DFT results

| formula | space group | system | method | remark | result | lab value |
|---|---|---|---|---|---|---|
| Cu3CoSe4 (copper cobalt selenide) | P-43m | - | r²SCAN | - | density of states within about 0.4 eV of the Fermi level 0.632 states/eV per atom; spin polarisation near the Fermi level -5.07 %; largest spin moment on one atom 2.246 μB | - |
| Sn3Ge5SeTe7 | P1 | S_Te defect (site 2 of 7), 1 of 14 replaced | MS-PBEl | doubtful: it includes the strain energy of another functional's geometry | substitution energy 0.06 eV | - |
| Au2Cu | I4/mmm | (001) surface, 5.7 Å film | r²SCAN | - | mean distance to the nearest neighbour 2.665 Å; distance between the film's outermost nuclei 3.505 Å; shortest distance between two atoms 2.665 Å | - |
| Ti9ZnIn2 | P4/mmm | neutral Ti vacancy (site 3 of 4), 24-atom cell, from the pure elements | SevenNet-0 (machine-learned potential) | - | formation energy 1.39 eV | - |
| Cr-Ir compound Cr3Ir | Pm-3n | Sn_Ir defect, 12.5% Sn doping | HSE12 | - | density of states within about 0.4 eV of the Fermi level 0.590 states/eV per atom | - |
| CaAg2GeS4(100) surface | I222 | 10.2 Å thin film | GGA-PBEsol | - | ionization potential 5.40 eV | - |
| Zr3Zn3N | Fd-3m | Au substituting for Zn (12-fold site), 1 in 12 | r²SCAN | - | substitution energy -0.49 eV | - |
| InGaAlP3 (indium gallium aluminum phosphide) | Pm | neutral V_In defect (site 1 of 2), 24-atom simulation cell, with respect to the elemental phases | r²SCAN | - | formation energy 4.39 eV | - |
| Ti4Nb3Pd | Pmmm | neutral Ti-on-Nb antisite (8-fold site), 32-atom cell, from the pure elements | r2SCAN+SOC | doubtful: it includes the strain energy of another functional's geometry | formation energy -0.13 eV | - |
| Ti5Se4 (titanium selenide) | I4/m | - | r²SCAN | - | lattice constant a 9.689 Å; lattice constant c 3.496 Å; density 5.620 g/cm³; mean distance to the nearest neighbour 2.603 Å; mean distance from Se to its 6 nearest neighbours 2.619 Å | - |
| Sr2Sb2Te(101) surface | I4/mmm | 16.6 Å thin film | HSE | - | computed band gap 0.23 eV | - |
| TaVFe | Imma | - | GGA-PBEsol | - | elastic Debye temperature 381.0 K | - |
| Sc5As4Se(110) surface | I4/m | 12.1 Å thin film | DFT-LDA | - | density of states within about 0.2 eV of the Fermi level 0.232 states/eV per atom | - |
| Ca2Rh3AlSi4 (calcium rhodium aluminum silicide) | P-4m2 | neutral Rh_Ca defect, 30-atom simulation cell, with respect to the elemental phases | GGA-PBEsol | - | formation energy 1.90 eV | - |
| Sc-Cu-Zn-Al compound ScCuZnAl | F-43m | - | HSE | - | density of states within about 0.4 eV of the Fermi level 0.250 states/eV per atom | - |
| RaTe (radium telluride) | Fm-3m | - | PET-MAD-S 1.6 (machine-learned potential) | - | shear modulus (Hill average) 13.62 GPa; Young's modulus (Hill average) 33.96 GPa; elastic constant C11 55.85 GPa; elastic constant C12 5.66 GPa; elastic constant C44 8.81 GPa; Poisson's ratio (Hill average) 0.247 | - |
| CuGa2AsS2 | I-4m2 | - | r²SCAN | - | median energy of the optical transitions 4.710 eV | - |
| Ru-Al compound RuAl2 | I4/mmm | Zr_Ru defect, 1 of 9 replaced | r²SCAN | doubtful: the moment doesn't fit the electron count, so bands are partly filled on this k-mesh | computed gap between filled and empty levels 0.000 eV | - |
| Fe2Ge (iron germanide) | I4/mmm | (001)-oriented surface, 11.6 Å thin film | r²SCAN | - | surface energy 2.60 J/m² | - |
| AgAsO3(110) surface | C2/m | 16.3 Å thin film | DFT-LDA | - | computed smallest direct gap 0.375 eV | - |
| IrRhZnSi | F-43m | neutral Zn-on-Si antisite, 64-atom cell | GGA-PBEsol | - | density of states within about 0.4 eV of the Fermi level 0.405 states/eV per atom | - |
| ordered YTe0.5Se0.5(110) surface | P4mm | 14.5 Å thin film | LDA+SOC | - | density of states within about 0.2 eV of the Fermi level 0.530 states/eV per atom | - |
| Hf6NiSe2 (hafnium nickel selenide) | P31m | neutral Ni_i defect, 27-atom simulation cell, with respect to the elemental phases | TM | doubtful: it includes the strain energy of another functional's geometry | formation energy 1.10 eV | - |
| ordered Sn0.125Ge0.25Si0.625 | P-42m | Bi_Sn defect, 1 of 4 replaced | r²SCAN | - | computed gap between filled and empty levels 0.000 eV | - |
| YZrN2 (yttrium zirconium nitride) | R-3m | - | mBEEF | - | density of states within about 0.2 eV of the Fermi level 0.236 states/eV per atom; mean Fermi velocity 8.236 10⁵ m/s | - |
| MgIrCuAl | F-43m | - | GGA-PBEsol | doubtful | density of states within about 0.4 eV of the Fermi level 0.374 states/eV per atom | - |
| ZrTiSe2Te2 | P2/m | ultrathin sheet, 1 ML | r2SCAN+D3(BJ) | - | formation energy -1.08 eV per atom | - |
| In4AlBP4As2 | P1 | - | GGA-PBEsol | - | mean electron effective mass 0.07 electron masses | - |
| ordered Sn0.375Ge0.375Si0.25 | R3m | - | r²SCAN | - | lattice constant a 4.192 Å; lattice constant c 41.76 Å | - |
| MgZn5O6 (magnesium zinc oxide) | Pm | neutral V_Zn defect (site 2 of 5), supercell size: 24 atoms | GGA-PBEsol | doubtful: the moment doesn't fit the electron count, so bands are partly filled on this k-mesh | net spin moment of the cell 1.893 μB; largest spin moment on one atom 0.341 μB | - |
| 4H-lead iodide | - | ultrathin sheet, 1 ML | r2SCAN+D3(BJ) | - | computed smallest direct gap 3.310 eV | PbI2 (P63mc): optical gap = 2.58 eV (nanostructure, 3 layers, 3 nm, 4 K, exciton photoluminescence peak wavelength) |
| Ti2N (dititanium nitride) | P-3m1 | Se_N defect, 1 of 9 replaced | r²SCAN | - | lattice constant a 3.058 Å; lattice constant c 4.821 Å; mean distance from the doped site to its 6 nearest neighbours 2.347 Å; change in volume per atom 5.459 % | - |